First-principles data

Formula  Space group  Case  Method  Volume [Å³/atom]  experimental value
Ge2BiSbTe5  #8  -0.8% biaxial strain in the (001) plane  DFT (PBEsol)  30.1  -
NbCrN2  #123  -  PET-OMat-S (machine-learned potential)  10.1  -
In2GaNSb2  #44  -  DFT (PBE)  24.8  -
C49 hafnium disilicide  -  -  DFT-LDA  15.6  volume = 16.23 Å³/atom (diffraction)